We ran AM05 on TaNbVC2 [R3m, #160] and found that its density of electronic states g(E) within roughly 0.4 eV on either side of the Fermi level is 0.418 states/eV per atom.
We ran PBEsol on In2GaSb3 [P3m1] and found that its density of electronic states g(E) within roughly 0.4 eV on either side of the Fermi level is 0.065 states/eV per atom.
When ordered Zr0.5Hf0.5Ge [Pmmm, #47] is calculated with MS2, the density of electronic states g(E) within roughly 0.4 eV on either side of the Fermi level is 0.433 states/eV per atom.
We ran r2SCAN on molybdenum mononitride [P6_3/mmc, #194] and found that its density of electronic states g(E) within roughly 0.4 eV on either side of the Fermi level is 0.380 states/eV per atom.
We ran PBEsol on Ga2AlBN2As2 [Pm, #6] (1 + 1 superlattice) and found that its density of electronic states g(E) within roughly 0.4 eV on either side of the Fermi level is 0.102 states/eV per atom.
When WGeSi [I4mm, #107] is calculated with r2SCAN+rVV10, the density of electronic states g(E) within roughly 0.4 eV on either side of the Fermi level is 0.146 states/eV per atom.
We ran RPBE on θ-tantalum nitride [P-6m2, #187] and found that its density of electronic states g(E) within roughly 0.4 eV on either side of the Fermi level is 0.055 states/eV per atom.
Measurements on Ta (Im-3m) find a plasma energy of 7.2 eV (295 K, Drude fit). When Ta [Im-3m] is calculated with PBEsol, the density of electronic states g(E) within roughly 0.4 eV on either side of the Fermi level is 1.274 states/eV per atom, the Drude plasma energy ħω_p averaged over directions is 9.090 eV and the directionally averaged resistivity–mean free path product is 4.134 10⁻¹⁶ Ω m².